DFT results

Formula & Space group & Case & Functional & Remark & Result & measured \\
\hline
Hf$_2$Ti$_2$CN$_3$ & Pmm2 & +1.8% shear, axes [010] and [001] & WC & - & density of states within about 0.2 eV of the Fermi level 0.362 states/eV per atom & - \\
FePt2Cu & Pmmm & +2% uniaxial strain along [010] & PBEsol & - & density of states within about 0.4 eV of the Fermi level 0.736 states/eV per atom; largest spin moment on one atom 3.080 μB; energy relative to the unstrained cell 2.766 meV/atom; uniaxial stress, positive in tension 3.341 GPa & - \\
rutile IrO$_2$ & - & (001) biaxial strain, ε = -2.25% & PET-OMat-S (machine-learned potential) & - & energy relative to the unstrained cell 15.15 meV/atom; mean in-plane stress, positive in tension -10.37 GPa & - \\
brookite TiO$_2$ & Pbca & (001) biaxial strain, ε = -1.2% & rigid-ion Morse (force field) & - & volume 10.6 Å³/atom & unstrained TiO2 (Pbca): volume 10.72 Å³/atom (diffraction) \\
cubic ZrO$_2$ & Fm$\bar{3}$m & - & rigid-ion Morse (force field) & - & shear modulus (Hill average) 161.8 GPa; Young's modulus (Hill average) 412.1 GPa; elastic constant C11 673.0 GPa; elastic constant C12 118.1 GPa; elastic constant C44 111.0 GPa & Young's modulus 200 GPa (cubic, ceramic, 293 K), C11 410 GPa (cubic, single crystal, Y2O3-stabilised, 4-20 wt% Y2O3), C12 110 GPa (cubic, single crystal), C44 60 GPa (cubic, single crystal); ZrO2 (monoclinic, P21/c): shear modulus 96.5 GPa \\
CoPt$_2$Cu$_2$ & R3m & - & EAM (force field) & - & elastic constant C44 44.71 GPa & - \\
TaWO5 & Amm2 & - & LDA & doubtful: it includes the strain energy of another functional's geometry & formation energy -2.78 eV/atom & - \\
Sr$_2$ZrTiO$_6$ & P4mm & - & PBEsol & - & formation energy -3.30 eV/atom & - \\
WSi$_2$ & P6/mmm & - & PBEsol & - & formation energy 0.24 eV/atom & WSi2 (tetragonal, I4/mmm): formation enthalpy -92.9 kJ/mol \\
wurtzite GaN & P63mc & +3.6% biaxial strain in the (0001) plane, other dimensions held & PBE & without LO-TO splitting & highest zone-center phonon 613 cm-1 & unstrained GaN (P63mc): highest zone-centre phonon 692 cm⁻¹ (300 K, inelastic x-ray scattering) \\
RbInZr$_2$O$_6$ & I$\bar{4}$2m & P = 6 GPa & MACE-MPA-0+D3(BJ) (machine-learned potential) & - & lowest optical phonon at the zone centre (negative if imaginary) -143.5 cm⁻¹ & - \\
Sc$_2$BiFeO$_6$ & Cm & - & PET-OMat-S (machine-learned potential) & without LO-TO splitting & highest zone-center phonon 698 cm-1 & - \\
ZrTiN$_2$ & C2/m & - & PBEsol & - & formation energy -1.90 eV/atom & - \\
TiCoPtAl & Pmmm & - & PBE & - & longest distance from Ti to its first shell of neighbours 2.896 Å & - \\
zinc-blende ZnS & F-43m & at 6 GPa & GW (G0W0@PBE) & - & calculated smallest direct gap 3.450 eV & ZnS (sphalerite, F-43m) at ambient pressure: band gap 3.54 eV (298 K) \\
InGaSeTe & R3m & +2.4% biaxial strain parallel to (0001), zero out-of-plane strain & PBE+D3(BJ) & - & energy relative to the unstrained cell 8.504 meV/atom; mean in-plane stress, positive in tension 1.886 GPa & - \\
GeO2 & I41/amd & - & PBE & - & energy relative to the rutile structure 54.02 meV/atom & - \\
Co$_2$PtNiGe$_8$ & C2/m & - & r2SCAN & - & volume 15.6 Å³/atom & - \\
corderoite (Hg$_3$S$_2$Cl$_2$) & I2$_1$3 & P = 1 GPa & PBE+D3(BJ) & without LO-TO splitting & highest zone-center phonon 301 cm-1 & - \\
SiHfO$_4$ & Cmmm & - & AM05 & - & volume 10.2 Å³/atom & SiHfO4 (I41/amd): volume 10.73 Å³/atom (diffraction) \\
Ge$_2$SbAlTe$_5$ & P3m1 & (0001) biaxial strain, ε = -1% & r2SCAN & - & calculated band gap 0.00 eV & - \\
HfSn2GeO8 & P2/m & - & PBEsol0 & - & calculated band gap 3.61 eV & - \\
Pr$_2$CN$_2$O$_2$ & P$\bar{3}$m1 & +1.5% [11$\bar{2}$0] uniaxial strain & PBEsol & - & lattice constant a 3.854 Å; lattice constant c 8.186 Å; density 5.525 g/cm³; mean distance to the nearest neighbour 1.848 Å; shortest distance from Pr to its first shell of neighbours 2.307 Å; longest distance from Pr to its first shell of neighbours 2.326 Å & unstrained Pr2CN2O2 (P-3m1): a = 3.914, c = 8.332 Å (powder X-ray diffraction) \\
rhombohedral ordered In$_{0.5}$Ga$_{0.5}$AlO$_3$ & R3 & - & HSE06@PBE & - & calculated smallest direct gap 5.163 eV & - \\